First-principles data

We ran DFT (r2SCAN) on chlorine at an interstitial site (Cl_i) in CuGa5O8 (F-43m) (remark: with one O atom pushed out of its site, with the framework broken) and found that its Cl–host binding energy for a single guest atom is -3.23 eV.
When the LaIrSi (110) surface (P213) is calculated with DFT (r2SCAN), the specific surface energy is 1.38 J/m2.
We ran DFT (r2SCAN) on Sc4HfN4 (C2/m) and found that its average surface energy γ_avg of the Wulff particle is 1.49 J/m2, its Wulff area ratio A_{hkl}/A_total for the dominant form is 64 %, its degree of flatness of the equilibrium particle shape is 1.039, its particle elongation (Gibbs–Wulff construction) is 1.03, its Wulff shape sphericity Ψ is 0.82 and its formation energy of a 5 nm nanoparticle is -1.761 eV per atom.
We ran vdW-DF-cx on Bi2MgTe4 (R-3m) and found that its cell volume per atom is 31.8 Å³ per atom.
We ran DFT (r2SCAN) on the Dy2Pt3Si5 (101) surface (Ibam) (remark: on (101), next to Dy and Pt) and found that its r2SCAN dissociative adsorption energy of CH4 (adjacent fragments) is 0.44 eV.
We ran DFT (r2SCAN) on magnesium zirconate (MgZrO3) (R3c) and found that its ε_elec from r2SCAN is 4.02.
When In3AsSe6 (Pm) is calculated with DFT (r2SCAN), the ε_elec from r2SCAN is 11.44.
We ran DFT (r2SCAN) on the Tc3CoRu9 (21-1) surface (Pm) and found that its specific surface energy is 2.69 J/m2.
We ran DD-r2SCANH with spin-orbit coupling on KGaGe (P63/mmc) and found that its calculated electronic band gap is 0.55 eV.
We ran DFT (r2SCAN) on the V12Ga3Ge (011) surface (Pmmm) and found that its specific surface energy is 2.25 J/m2.
We ran DFT (r2SCAN) on Zn7Sb2O12 (C2/c) and found that its volumetric mass density is 6.23 g/cm^3, its signed distance to the hull of all other phases (positive above) is 17 meV per atom and its cohesion energy is 3.97 eV per atom.
We ran r2SCAN+U on Mg7NiO8 (P4/mmm) and found that its net magnetic moment μ is 0.00 μ_B/atom.
We ran hybrid DFT (HSE06) on NaPrF4 (P1) (remark: 4f levels left out) and found that its calculated electronic band gap is 9.57 eV.
We ran r2SCAN+rVV10 on CaCd2P2 (P-3m1) and found that its shear modulus μ is 39 GPa and its modulus of elasticity in tension is 98 GPa.
When the (100) surface of ScCo (Pm-3m) (no spin) is calculated with DFT (r2SCAN), the specific surface energy is 2.31 J/m2.
We ran DFT (r2SCAN) on iron platinum (FePt) (R-3m) and found that its ΔHf is -0.19 eV per atom. When FePt (P4/mmm) is measured, the formation enthalpy is -46 kJ/mol (high-temperature direct synthesis calorimetry).
When fluorine at an interstitial site (F_i) in Sc5TaN6 (C2/m) is calculated with DFT (r2SCAN), the F–host binding energy for a single guest atom is 0.76 eV, the excess volume of the cell with one added F atom over the pristine cell is 12.6 Å³ and the net cell magnetic moment change ΔM for one added F atom is 0.00 μB.
When Ge2TcSi21O48 (P1) is calculated with DFT (r2SCAN), the cell volume per atom is 12.8 Å³ per atom.
When CsGdMo2O8 (Pccm) is calculated with DFT (r2SCAN), the ΔHf is -2.62 eV per atom.
We ran DFT (r2SCAN) on the CdSiF6 (02-21) surface (R-3) and found that its specific surface energy is 0.57 J/m2.
We ran DFT (r2SCAN) on Sc2ZrN3 (I4/mmm) and found that its net magnetic moment μ is 0.00 μ_B/atom.
We ran r2SCAN+rVV10 on the AlSbI6 (100) surface (P21/m) and found that its specific surface energy is 0.07 J/m2.
When K2Pb3I8 (C2/m) is calculated with r2SCAN+rVV10, the volumetric mass density is 4.73 g/cm^3, the signed distance to the hull of all other phases (positive above) is 31 meV per atom and the cohesion energy is 2.75 eV per atom.
When neodymium oxysulfide (Nd2O2S) (P-3m1) is calculated with hybrid DFT (HSE06), the cell volume per atom is 18.5 Å³ per atom. When it is measured, the volume is 18.31 Å³/atom (diffraction).